Computed values

DFT-HSE06 run on SnSiGe2 [P-4m2, #115], +3.6% [001] uniaxial strain finished: theoretical direct band gap = 0.255 eV
SCAN run on NbCo [Pm-3m, #221] finished: magnetic moment per atom = 0.94 μ_B/atom
DFT (LDA) run on BaSb2O6 [P-31m] finished: direction-averaged optical dielectric constant = 3.552, direction-averaged n(0) = 1.885, optical anisotropy Δn (ne − no) = -0.153
MACE-MPA-0+D3(BJ) (machine-learned potential) run on aluminum antimonide, constrained to the GaSb lattice finished: bulk modulus B = 64 GPa; vs experiment: unstrained AlSb (F-43m): bulk modulus 59.2 GPa
DFT-PBE run on aluminum arsenide, ε_biax = -1.5% in the (001) plane finished: V/N = 23.2 Å³/atom; vs experiment: unstrained AlAs (F-43m): volume 22.67 Å³/atom (diffraction)
DFT-PBE run on Sn2GeSi3N8 [Pm], -2.4% uniaxial strain along [001] finished: V/N = 12.5 Å³/atom
DFT-PBEsol run on Y2SrTiO6 [R32, #155] finished: cell parameter a = 5.812 Å, cell length c = 14.91 Å, crystal density = 4.672 g/cm³, average nearest-neighbor distance = 2.023 Å, smallest first-neighbour distance of yttrium = 2.132 Å, maximum first-shell Y–neighbour separation r_max = 2.391 Å
DFT-PBE run on AlIn3PAs3 [Pm], at 3 GPa finished: maximum first-shell P–neighbour separation r_max = 2.559 Å, volume change = -4.641 %
WC run on cubic perovskite magnesium titanate (remark: doubtful) finished: hole effective mass (harmonic mean over directions) = 1.405 m_e
DFT (LDA) run on Hf5Co4Ni [P4/mmm, #123], ε_biax = +2% in the (001) plane finished: density of electronic states g(E) within roughly 0.2 eV on either side of the Fermi level = 0.996 states/eV per atom, maximum atom-resolved spin moment = 0.000 Bohr magnetons
DFT-PBE run on RuAsP [Pmn2_1, #31] finished: shear modulus (VRH average) = 119.5 GPa, polycrystalline Young's modulus (Hill) = 289.6 GPa, νH = 0.212, speed of sound (longitudinal, polycrystalline) = 6.742 km/s, aggregate shear-wave velocity VS = 4.077 km/s
PET-OMat-S+D3(BJ) (machine-learned potential) run on Ga12P6As3BiSb2 [P1, #1] (remark: without LO-TO splitting) finished: highest optical phonon frequency at Γ = 352 1/cm
DFT-PBE run on Pt2GeSi [Pmma, #51], ε_biax = -2% in the (001) plane finished: theoretical energy band gap = 0.00 eV
DFT-r2SCAN run on ZnHgSSe [Pmm2, #25], ε_biax = -1.5% in the (001) plane finished: V/N = 24.0 Å³/atom
DFT (LDA) run on L10 iron palladium, non-spin-polarized finished: V/N = 12.0 Å³/atom
r2SCAN+rVV10 run on zirconium dioxide [Fm-3m, #225], constrained to the CeO2 lattice finished: theoretical direct band gap = 3.530 eV; vs experiment: unstrained ZrO2 (monoclinic, P21/c): smallest direct gap 5.3 eV (electron energy loss spectroscopy)
DFT-PBEsol run on SnSSe, sheet finished: ΔEf = -0.38 eV per atom
DFT-r2SCAN run on PbTi2SiO6 [P4mm, #99] finished: V/N = 13.5 Å³/atom
GFN1-xTB (tight binding) run on Ga3Al3NAs5 [Pm, #6], +2.4% [001] uniaxial strain finished: V/N = 20.8 Å³/atom
DFT-PBEsol run on Ta5CN4 [R-3m], at 1.5 GPa finished: cell parameter a = 3.108 Å, cell length c = 37.93 Å, crystal density = 15.28 g/cm³, average nearest-neighbor distance = 2.180 Å, smallest first-neighbour distance of tantalum = 2.167 Å, maximum first-shell Ta–neighbour separation r_max = 2.249 Å
PET-OMAD-S (machine-learned potential) run on hcp copper [P6_3/mmc, #194], ε_biax = +2% in the (0001) plane (remark: without LO-TO splitting) finished: highest optical phonon frequency at Γ = 253 1/cm
PET-OMat-S (machine-learned potential) run on TiNbAlC [P-3m1, #164], -1.2% [1-100] uniaxial strain finished: V/N = 14.3 Å³/atom
DFT-r2SCAN run on beta-silicon nitride, starting from the P63 structure finished: ΔE (vs. P63/m phase) = 0.00 meV atom⁻¹
DFT-PBE run on GeSi3C3Sn [P3m1] finished: density of electronic states g(E) within roughly 0.2 eV on either side of the Fermi level = 0.158 states/eV per atom
DFT-PBEsol run on MnSnO3 [R3c], +1% biaxial strain in the (0001) plane finished: V/N = 11.8 Å³/atom; vs experiment: unstrained MnSnO3 (R-3): volume 12.02 Å³/atom (diffraction)
DFT-PBEsol run on LiNa2CuSe2 [P-6m2, #187], ε_biax = -0.5% in the (0001) plane (remark: without LO-TO splitting) finished: highest optical phonon frequency at Γ = 469 1/cm
GW (G0W0 from LDA) run on Sc2AlN3 [P-3m1, #164] finished: theoretical energy band gap = 1.51 eV
DFT-PBEsol run on GaAl2Sb3 [I-4m2, #119] finished: crystal density = 4.651 g/cm³, average nearest-neighbor distance = 2.661 Å, cell parameter a = 4.356 Å, cell length c = 18.40 Å, mean distance between the antimony site and the 4 closest atoms = 2.664 Å
DFT-r2SCAN run on WMo3S8 [P-6m2, #187], -0.75% [11-20] uniaxial strain finished: hole effective mass (harmonic mean over directions) = 0.700 m_e
DFT (LDA) run on L12 LaSn3 [Pm-3m] finished: mean Fermi velocity ⟨vF⟩ = 6.091 10⁵ m/s
MS2 run on In7AlAs8 [Pmm2, #25], ε_biax = +3% in the (001) plane finished: theoretical energy band gap = 0.00 eV
DFT-r2SCAN run on BaSrNiWO6 [F-43m, #216], +1.6% [001] uniaxial strain finished: crystal density = 7.291 g/cm³, average nearest-neighbor distance = 2.118 Å, smallest first-neighbour distance of strontium = 2.813 Å, maximum first-shell Sr–neighbour separation r_max = 2.842 Å, mean strain normal to the load axis = -0.468 %